YSc₂N₃ in P3̄m1, No. 164 (+0.8% uniaxial strain along [1-100]) was studied in PET-OMAD-S+D3(BJ) (machine-learned potential), where its softest optical mode frequency at q = 0 (negative if unstable) equals 157.2 cm-1.
Within PET-OMAD-S (machine-learned potential), wurtzite SiGe (+2.4% biaxial strain in the (11-20) plane) is found to have an E_strain of 12.73 meV atom⁻¹ and an average in-plane stress (tensile positive) of 3.866 GPa.
galena (PbS) was studied in DFT (r2SCAN), where its cell volume per atom equals 27 Å³/atom. In the lab, it shows a volume of 25.91 Å³/atom (150 K, diffraction).
Within DFT (PBE), ZrTi₂N₃ in Immm, No. 71 (+1% biaxial strain in the (010) plane) is found to have a near-Fermi-level density of states (DOS, window half-width ≈ 0.2 eV) of 0.433 states/eV per atom, an E_strain of 3.613 meV atom⁻¹ and an average in-plane stress (tensile positive) of 5.437 GPa.
Within MACE-MPA-0 (machine-learned potential), ReMoO₅ in Cc, No. 9 is found to have a cell volume per atom of 12 Å³/atom.
Cd3Hg3S4Se2 in P3m1 was studied in PET-OMAD-S (machine-learned potential), where its cell volume per atom equals 26 Å³/atom.
Within r2SCAN+rVV10, WMo₃O₁₂ in Pm, No. 6 (remark: without LO-TO splitting) is found to have a highest optical phonon frequency at Γ of 1063 cm-1.
Within DFT (PBE), Al4SbAs3 in P-43m is found to have a softest optical mode frequency at q = 0 (negative if unstable) of 83.05 cm-1 and a ne − no of 0.000.
NbW in Pm3̄m, No. 221 was studied in DFT (r2SCAN), where its ΔEf equals 0.0 eV/atom.
h-BN (+2% biaxial strain in the (0001) plane) was studied in optB88-vdW (remark: doubtful), where its harmonic mean of the directional hole effective masses equals 0.977 m0.
NiCu2Al in Cmmm (+1.5% biaxial strain in the (010) plane) was studied in DFT (PBE), where its longest Al–X distance (X = first-shell neighbor) equals 2.757 Å and its out-of-plane strain normal to (010) equals -2.597 %.
Hf₂ZrTi₂N₅ in R3̄m, No. 166 (-0.75% uniaxial strain along [0001]) was studied in DFT (PBE), where its average transverse strain equals 0.220 %.
Within PET-OMAD-S+D3(BJ) (machine-learned potential), KScHf₂O₆ in Amm2, No. 38 (at 5 GPa) is found to have a cell volume per atom of 13 Å³/atom.
Within PET-OMAD-S (machine-learned potential), ZrMoO₄F₂ in Pmmm, No. 47 is found to have a modulus of rigidity (Hill average) of 67.43 GPa and a modulus of elasticity (Hill average) of 174.4 GPa.
Within vdW-DF-cx, MnFeCo in I4mm, No. 107 (-3% uniaxial strain along [110], other dimensions held) (remark: doubtful) is found to have a near-Fermi-level density of states (DOS, window half-width ≈ 0.2 eV) of 1.368 states/eV per atom, a mean Fermi velocity ⟨vF⟩ of 2.829 10⁵ m/s, a degree of spin polarisation around EF of -17.91 %, a largest local magnetic moment (spin contribution) of 1.256 μ_B, an E_strain of 10.62 meV atom⁻¹ and a tension-positive uniaxial stress of -12.25 GPa.
Within DFT (PBEsol), InAl₄Sb₅ in R3m, No. 160 (at 2 GPa) is found to have a calculated bandgap of 0.8 eV.
Within MACE-MPA-0 (machine-learned potential), PtCu₂ in Fm3̄m, No. 225 (on the lattice of PtAl2) is found to have a modulus of rigidity (Hill average) of 6.46 GPa, a modulus of elasticity (Hill average) of 18.87 GPa, a c11 of 91.30 GPa, a c12 of 75.75 GPa and a c44 of 5.70 GPa.
Within DFT (r2SCAN), ThCN in C2/m, No. 12 (-2% biaxial strain in the (100) plane) is found to have an ε(0) of 19.
A nanosheet of SnS₂ (+4% biaxial strain in its plane) was studied in DFT (PBE), where its ionization potential equals 7.0 eV.
Within DFT (PBEsol), MoSn₂ in P6₂22, No. 180 (+1.6% biaxial strain in the (0001) plane) is found to have a softest optical mode frequency at q = 0 (negative if unstable) of 81.92 cm-1.
Within DFT (r2SCAN), TiTaNb2Co8 in R3m (+1.5% biaxial strain in the (0001) plane) is found to have a cell volume per atom of 12 Å³/atom.
Pd2NiB3 in Cmcm (+1% uniaxial strain along [010]) was studied in DFT (r2SCAN), where its near-Fermi-level density of states (DOS, window half-width ≈ 0.4 eV) equals 0.292 states/eV per atom.
cubic spinel Ge₃N₄ was studied in DFT (LDA), where its ΔEf equals -0.3 eV/atom. Experimentally, Ge3N4 (phase not stated) has a formation enthalpy of -65.3 kJ/mol (298 K).
Within PBEsol+D3(BJ)-ATM, alpha-quartz SiO₂ in P3₂21, No. 154 (+3% biaxial strain in the (0001) plane) is found to have a softest optical mode frequency at q = 0 (negative if unstable) of 113.2 cm-1, an ε∞ (isotropic average) of 2.473, a direction-averaged n(0) of 1.573 and a ne − no of 0.000. As measured, unstrained SiO2 (quartz (amethyst), P3121) has a size of the birefringence of 0.009 (single crystal). As measured, unstrained SiO2 (quartz, P3121) has a refractive index of 1.544 (at 589 nm, birefringent). As measured, unstrained SiO2 (α-quartz, P3121) has an electronic permittivity of 2.4.
Within DFT (PBE), Cu2In2SSe3 in C2 is found to have a cell volume per atom of 24 Å³/atom.
Within SevenNet-0 (machine-learned potential), SrPbHf₂O₆ in I4̄2m, No. 121 (remark: without LO-TO splitting) is found to have a highest optical phonon frequency at Γ of 788 cm-1.
Ge₃Si₁₁ in R3m, No. 160 (+1% uniaxial strain along [0001], other dimensions held) was studied in PBE0, where its calculated lowest direct band-gap energy E_dir equals 2.466 eV.
SnWO₅ in Pm, No. 6 (-0.8% biaxial strain in the (001) plane) was studied in DFT (PBEsol), where its longest O–X distance (X = first-shell neighbor) equals 2.171 Å and its out-of-plane strain normal to (001) equals 0.266 %.
Within DFT (r2SCAN), Zr₃MoN₄ in Cmmm, No. 65 is found to have a cell volume per atom of 12 Å³/atom.
Hf3ZrO8 in Amm2 was studied in DFT (PBEsol), where its longest Hf–X distance (X = first-shell neighbor) equals 2.060 Å.
Within PBE+D3(BJ), SnNbSe₂Te₂ in P3m1, No. 156 is found to have a cell volume per atom of 26 Å³/atom.
Within DFT (LDA), Zr₂Rh₄AlBi in R3̄m, No. 166 is found to have a near-Fermi-level density of states (DOS, window half-width ≈ 0.2 eV) of 0.414 states/eV per atom.